Compound	Space group	System	Method	Result	experiment
Sr₂InN	Cmcm, orthorhombic	-	PET-OMAD, harmonic (on a structure that the potential relaxed and DFT didn't)	lowest Γ-point optical phonon frequency from a machine-learned potential (negative if imaginary) 45 cm^-1; MLIP highest zone-center phonon frequency without the non-analytical correction 407 cm^-1; lowest vibrational wavenumber among modes that double the unit cell (machine-learned force field, negative when imaginary) -26 cm^-1; imaginary soft-mode frequency from an ML potential (most negative value, 0 if none) -26 cm^-1; maximum phonon frequency (machine-learning potential) 407 cm^-1	-
KTa₃O₅F₆	P6̄, hexagonal	-	a learned potential, harmonic, on a structure that the potential relaxed and DFT didn't	lowest Γ-point optical phonon frequency from a machine-learned potential (negative if imaginary) -62 cm^-1; MLIP highest zone-center phonon frequency without the non-analytical correction 957 cm^-1; imaginary soft-mode frequency from an ML potential (most negative value, 0 if none) -67 cm^-1; maximum phonon frequency (machine-learning potential) 978 cm^-1	-
Na₃VO₄	Pnma, orthorhombic	-	a learned potential, harmonic, on a structure that the potential relaxed and DFT didn't	lowest Γ-point optical phonon frequency from a machine-learned potential (negative if imaginary) 65 cm^-1; MLIP highest zone-center phonon frequency without the non-analytical correction 915 cm^-1; lowest vibrational wavenumber among modes that double the unit cell (machine-learned force field, negative when imaginary) 51 cm^-1; maximum phonon frequency (machine-learning potential) 946 cm^-1; average phonon frequency from a machine-learning interatomic potential 327 cm^-1; upper-to-lower edge frequency ratio of the lowest phonon band gap (machine-learning potential, 1 if no gap) 1.11	-
Li2Cd3SiAs4	P-42m	-	PET-MAD, harmonic (on a structure that the potential relaxed and DFT didn't)	lowest Γ-point optical phonon frequency from a machine-learned potential (negative if imaginary) 59 cm^-1; MLIP highest zone-center phonon frequency without the non-analytical correction 378 cm^-1; lowest vibrational wavenumber among modes that double the unit cell (machine-learned force field, negative when imaginary) 36 cm^-1; imaginary soft-mode frequency from an ML potential (most negative value, 0 if none) 0 cm^-1; maximum phonon frequency (machine-learning potential) 385 cm^-1; average phonon frequency from a machine-learning interatomic potential 188 cm^-1	-
Li8SrSi	R-3m	element: Sr	PET-MAD, harmonic, on a structure that the potential relaxed and DFT didn't	lowest Γ-point optical phonon frequency from a machine-learned potential (negative if imaginary) 74 cm^-1; MLIP highest zone-center phonon frequency without the non-analytical correction 402 cm^-1; lowest vibrational wavenumber among modes that double the unit cell (machine-learned force field, negative when imaginary) 32 cm^-1; imaginary soft-mode frequency from an ML potential (most negative value, 0 if none) 0 cm^-1; maximum phonon frequency (machine-learning potential) 406 cm^-1; average phonon frequency from a machine-learning interatomic potential 234 cm^-1	-
ZrH₃	Pm3̄n, cubic	element: H	a learned potential, harmonic, on a structure that the potential relaxed and DFT didn't	lowest Γ-point optical phonon frequency from a machine-learned potential (negative if imaginary) 210 cm^-1; MLIP highest zone-center phonon frequency without the non-analytical correction 1383 cm^-1; lowest vibrational wavenumber among modes that double the unit cell (machine-learned force field, negative when imaginary) -32 cm^-1; imaginary soft-mode frequency from an ML potential (most negative value, 0 if none) -32 cm^-1; maximum phonon frequency (machine-learning potential) 1383 cm^-1	-
LiSb5S8	C2/m	-	a learned potential, harmonic, on a structure that the potential relaxed and DFT didn't	lowest Γ-point optical phonon frequency from a machine-learned potential (negative if imaginary) -67 cm^-1; MLIP highest zone-center phonon frequency without the non-analytical correction 348 cm^-1; lowest vibrational wavenumber among modes that double the unit cell (machine-learned force field, negative when imaginary) -66 cm^-1; imaginary soft-mode frequency from an ML potential (most negative value, 0 if none) -67 cm^-1; maximum phonon frequency (machine-learning potential) 361 cm^-1	-
K₂O₂	Immm, orthorhombic	-	a learned potential, harmonic, on a structure that the potential relaxed and DFT didn't	lowest Γ-point optical phonon frequency from a machine-learned potential (negative if imaginary) 145 cm^-1; MLIP highest zone-center phonon frequency without the non-analytical correction 790 cm^-1; lowest vibrational wavenumber among modes that double the unit cell (machine-learned force field, negative when imaginary) 58 cm^-1; imaginary soft-mode frequency from an ML potential (most negative value, 0 if none) 0 cm^-1; maximum phonon frequency (machine-learning potential) 796 cm^-1; average phonon frequency from a machine-learning interatomic potential 236 cm^-1	K2O2 (Cmce): highest zone-centre phonon 762 cm⁻¹ (powder, Raman)